Computed values

The (11-20) surface of CoPdGe2Si2 in R3m (5.9 Å film) was studied in r2SCAN, where its calculated electronic band gap equals 0.00 eV.

A (110)-oriented surface of C₅Ta₄W in I4/mmm (8.8 Å thick layer) was studied in MS0, where its calculated electronic band gap equals 0.00 eV.

Within HSE06, a (100)-oriented surface of Mg₂RhZr in I4/mmm (6.4 Å thick layer) is found to have a calculated electronic band gap of 0.00 eV.

Co2P2O7 in P21/c was studied in r2SCAN+rVV10 (remark: not the ground state), where its calculated electronic band gap equals 1.66 eV.

Within HSE06, Fe₂Ni₆Pd in C2/m is found to have a calculated electronic band gap of 0.00 eV.

AlMoNbV in Ama2 was studied in HSE06, where its calculated electronic band gap equals 0.00 eV.

A (112̄0)-oriented surface of MgTi₅ in P6̄m2 (8.8 Å thick layer) was studied in PBEsol, where its calculated electronic band gap equals 0.00 eV.

Cs2SnCl2I2 in I4/mmm was studied in HSE06, where its calculated electronic band gap equals 2.20 eV. When Cs2SnCl2I2 (I4/mmm) is measured, the optical gap is 2.62 eV.

Co₂NiTe₆ in P3̄1m was studied in rVV10, where its calculated electronic band gap equals 0.00 eV.

Within LDA, Mo₃Si₂V₃ in R32 is found to have a calculated electronic band gap of 0.00 eV.

Within HSE06, CGe₂Mo₂Y₂ in C2/m is found to have a calculated electronic band gap of 0.00 eV.

Within r2SCAN+SOC, Ga₄Nb₂Ti in I4/mmm is found to have a calculated electronic band gap of 0.00 eV.

InPt₄Sc₃ in R3̄m was studied in r2SCAN, where its calculated electronic band gap equals 0.00 eV.

Within PBEsol, a (100)-oriented surface of CeCuOTe in P4/nmm (12.1 Å thick layer) is found to have a calculated electronic band gap of 0.00 eV.

Within HSE06, LaIn2S4 in Cmmm is found to have a calculated electronic band gap of 0.00 eV.

Within HSE06, scheelite-type scandium vanadate is found to have a calculated electronic band gap of 4.08 eV. As measured, ScVO4 (I41/amd) has an optical gap of 3.49 eV (77 K, lowest band of the luminescence excitation spectrum).